First-principles data

When ordered Cd0.5Zn0.5S (P-4m2) is calculated with SCAN, the volume per atom is 22 A^3/atom. When B2 AuZn (Pm-3m) is calculated with revTPSS, the volume per atom is 15 A^3/atom. In the lab, AuZn (Pm-3m) shows a volume of 15.48 Å³/atom (diffraction). When cubic Laves phase BiAu2 (at 4 GPa) is calculated with PET-OMAD-S (machine-learned potential), the volume per atom is 20 A^3/atom. As measured, BiAu2 (Fd-3m) at ambient pressure has a volume of 20.87 Å³/atom (diffraction). We ran DFT-LDA on xenotime-type LuAsO4 and found that its volume per atom is 12 A^3/atom. When LuAsO4 (I41/amd) is measured, the volume is 12.53 Å³/atom (diffraction). We ran DFT-LDA on zinc-blende InP and found that its volume per atom is 25 A^3/atom. As measured, it has a volume of 25.41 Å³/atom (diffraction). We ran GGA-PBEsol on half-Heusler NiMgSb and found that its volume per atom is 18 A^3/atom. When alpha′-InAg3 (Pm-3m) is calculated with PET-OMAD-S (machine-learned potential), the volume per atom is 18 A^3/atom. Experimentally, it has a volume of 17.79 Å³/atom (diffraction). When HfTi2C2N (I4mm) is calculated with GGA-PBEsol, the volume per atom is 11 A^3/atom. When BeTe (F-43m) is calculated with DFT-LDA, the volume per atom is 21 A^3/atom. When AlH3 (R-3c) is calculated with PET-OMat-S (machine-learned potential), the volume per atom is 9 A^3/atom. Measurements on AlH3 (Pnnm) find a volume of 9.52 Å³/atom (293 K, diffraction). We ran bond-order (force field) on sphalerite-type CdSe and found that its volume per atom is 28 A^3/atom. Measurements on CdSe (P63mc) find a volume of 28.05 Å³/atom (diffraction). When diamond cubic Sn is calculated with GFN1-xTB (tight binding), the volume per atom is 34 A^3/atom. Measurements on it find a volume of 34.19 Å³/atom (diffraction). When TiPbO3 (P4mm) (+2.25% biaxial strain in the (001) plane) is calculated with GGA-PBE (remark: doubtful: it relaxed to a cell whose proportions differ from the given one's by over 8%), the volume per atom is 14 A^3/atom. In experiments on unstrained TiPbO3 (P4mm), the volume is 12.68 Å³/atom (298 K, diffraction). When Ga4PAs3 (P-43m) is calculated with PET-OMAD-S (machine-learned potential), the volume per atom is 22 A^3/atom. When cubic BAs (-1.5% uniaxial strain along [110]) is calculated with GFN1-xTB (tight binding), the volume per atom is 13 A^3/atom. When unstrained BAs (F-43m) is measured, the volume is 13.63 Å³/atom (diffraction). We ran GGA-PBE on TaWC (R3m) and found that its volume per atom is 13 A^3/atom.